Compound  Symmetry  Case  Functional  Remark  Result  measured
Sc5In6  Immm  -  PBEsol  -  formation energy from the elements -0.4 eV/atom  -
FeRh4Si2  Pnma  (100) slab  r2SCAN  -  work function 4.4 eV  -
Cd2B2O5  P-1  -  an optimally tuned hybrid with spin-orbit coupling  -  calculated bandgap 5.7 eV  -
Bi2Sn2Te5  P-3m1  -  HSE06  -  calculated E_g^dir 0.56 eV  -
AgCuZnGeTe4  I-4  -  r2SCAN  -  high-frequency dielectric constant ε_∞ (r2SCAN) 12.95  -
InAl2Sb3  Cc  -  HSEsol  -  calculated E_g^dir 1.62 eV; calculated band gap including spin-orbit coupling 1.38 eV; density ρ 4.88 g cm⁻³; formation energy with respect to competing phases 1 meV per atom  -
K2GeSe4  P2_1/c  -  r2SCAN+rVV10  -  formation energy from the elements -0.9 eV/atom  -
Co7Pt  P-6m2  (0001) slab  RPBE  -  E_ads(N) from RPBE -0.20 eV  -
In5Bi3  I4/mcm  (101) slab  r2SCAN  -  r2SCAN-calculated energy of nondissociative adsorption of H2O -0.26 eV  -
Mg3ZnS4  I-42m  -  r2SCAN  -  density ρ 2.54 g cm⁻³; formation energy with respect to competing phases 30 meV per atom; cohesive energy 3.77 eV/atom  -
BaPd3Sn  I4mm  -  r2SCAN+rVV10  -  volume 22 Å³/atom  -
KIn2Sb2  P6_3/mmc  -  r2SCAN+rVV10  -  magnetization M 0.0 μ_B/atom  -
Cr3Si4  I4/mmm  dilute In dopant  r2SCAN  -  In solution energy E_sol 2.61 eV; ΔH_sol(In) at saturation 2.61 eV; change in supercell volume due to one In atom 9.7 Å^3  -
YCoSn  Pnma  non-spin-polarized  r2SCAN  -  calculated bandgap 0.0 eV  -
Al15Sn8WO32  P1  -  HSE06  -  calculated bandgap 2.0 eV  -
LaSnSbO6  P312  -  HSE06  -  magnetization M 0.0 μ_B/atom  -
Ca3AsP2  P-62m  -  HSE06  -  calculated bandgap 0.9 eV  -
Pb2MgTeO6  Fm-3m  (110) slab  r2SCAN+rVV10  about 1.2 eV less on a face of like energy; the crystal distorts in a learned potential  electron affinity χ from a semilocal functional 3.16 eV; semilocal ionisation potential IP = E_vac − E_V 6.56 eV  -
Mg2Rh3Si  Cmmm  (100) slab  r2SCAN  -  work function 4.3 eV  -
Ni2ZnGe2  P-3m1  -  r2SCAN  -  average vacancy-set energy 0.21 eV  -
SrLaInO4  Pnma  -  r2SCAN  -  incompressibility 118 GPa  -
InN  F-43m  interstitial H  r2SCAN  -  binding energy of a single interstitial H atom -0.78 eV; relaxation volume Ω_rel of an interstitial hydrogen atom 7.5 Å^3; total magnetic moment of the cell with one extra H atom relative to the pristine cell 0.00 μ_B  -
Mg2CdSe3  Cmc2_1  -  G0W0 with spin-orbit coupling  -  calculated bandgap 3.5 eV  -
BaS3  P-42_1m  -  HSE06  -  calculated E_g^dir 2.47 eV  BaS3 (P-421m): optical gap = 2.6 eV (give or take 0.1, at room temperature, from a Tauc plot of transmittance, on a polycrystalline film)
Ca3Mg2Cu2P4  P-3m1  C(i) defect  r2SCAN, against HSE06's band edges  -  defect donor level below the conduction band edge 0.96 eV; acceptor charge transition level referenced to the VBM 0.27 eV  -
Sc3CuGa2  P-3m1  -  r2SCAN  -  average vacancy-set energy 1.01 eV  -
CuFeO(PO4)  Pnma  -  r2SCAN+U  -  calculated bandgap 1.5 eV  -
luzonite-type In3GaAs4  P-43m  -  QSGW  -  calculated bandgap 0.7 eV  In0.75Ga0.25As (alloy, F-43m): band gap = 0.57 eV (12 K, band-to-band photoluminescence peak)
CoAl3  C2/m  neutral V(Al) defect  r2SCAN  -  change in net magnetic moment per vacancy 0.00 μ_B  -
Rh3TlPbS2  R-3m  -  r2SCAN+rVV10  -  shear modulus 55 GPa; Young's modulus of elasticity 142 GPa  -
CaNi2F6  P-31m  -  r2SCAN  -  shear modulus 34 GPa; Young's modulus of elasticity 90 GPa  -
LaMgAl4  P6/mmm  (10-13) slab  r2SCAN  -  E_surf 1.1 J/m2  -